Simulation summary

According to DFT (PBE), rutile magnesium fluoride(100) surface [No. 136] (slab thickness = 4.7 Å) has a computed smallest direct gap of 6.460 eV. As measured, bulk MgF2 (P42/mnm) has an optical gap of 11.8 eV (single crystal).
At the r2SCAN meta-GGA level, Al3In3P3Sb2As(10-10) surface [No. 157] (slab thickness = 18.9 Å) shows a computed smallest direct gap of 1.114 eV.
According to HSE06 hybrid DFT, the (010) surface of TiO2 (titania) [No. 62] (slab thickness = 7.5 Å) has a computed smallest direct gap of 4.910 eV. In experiments on bulk TiO2 (anatase, I41/amd), the smallest direct gap is 3.98 eV (experiment quoted from earlier work).
At the PBE+D3(BJ) level, a sheet of ZnCdP2S6 [No. 5] (2 ML) shows a computed smallest direct gap of 2.434 eV.
At the HSE06 hybrid DFT level, ZnCdTe2(11-20) surface [No. 156] (slab thickness = 6.6 Å) shows a computed smallest direct gap of 2.834 eV.
At the DFT (PBE) level, AlGaNP(11-20) surface [No. 160] (slab thickness = 7.1 Å) shows a computed smallest direct gap of 0.974 eV.
At the LAK level, TiSiC2 [No. 160] shows a computed smallest direct gap of 1.796 eV.
According to DFT-LDA, o-hafnium dioxide(100) surface [No. 29] (slab thickness = 7.8 Å) (remark: doubtful: the cells may differ in a second way, such as a distortion that only some of them made, so their differences needn't come from the stated change) has a computed smallest direct gap of 3.892 eV. As measured, bulk HfO2 (monoclinic, P21/c) has a smallest direct gap of 5.61 eV (powder, 300 K, diffuse reflectance).
According to HSE06@PBE, the (110) surface of zinc-blende ZnSe [F-43m] (8.0 Å film) has a computed smallest direct gap of 2.912 eV. In the lab, bulk ZnSe (zincblende, F-43m) shows a band gap of 2.7 eV (298 K).
At the HSE06@PBE level, Ir2SbAsS2(001) surface [No. 4] (slab thickness = 17.7 Å) shows a computed smallest direct gap of 1.129 eV.
According to PBE0@PBE, rock-salt potassium chloride(001) surface [No. 225] (slab thickness = 12.4 Å) has a computed smallest direct gap of 7.027 eV. In the lab, bulk KCl (rock-salt, Fm-3m) shows a band gap of 8.5 eV (approximate).
At the HSE06@PBE level, NaKF2 [No. 166] shows a computed smallest direct gap of 8.349 eV.
At the HSE06@PBE level, a (111) film of CdF2 (cadmium(II) fluoride) (thickness of about 10 Å, with substitution of the outermost F by Cl) shows a computed smallest direct gap of 4.135 eV.
According to DFT (PBEsol), ZnMg4O5 [No. 71] has a computed smallest direct gap of 3.499 eV.
At the HSE06@PBE level, Al4GaP5(100) surface [No. 44] (slab thickness = 3.9 Å) shows a computed smallest direct gap of 2.980 eV.
According to HSE06@PBE, Al2Ga3As5(100) surface [No. 44] (slab thickness = 8.1 Å) has a computed smallest direct gap of 1.753 eV. In experiments on Al0.40Ga0.60As (alloy, F-43m), the band gap is 1.92 eV (film, 296 K, band-edge photoluminescence peak energy, composition by AES).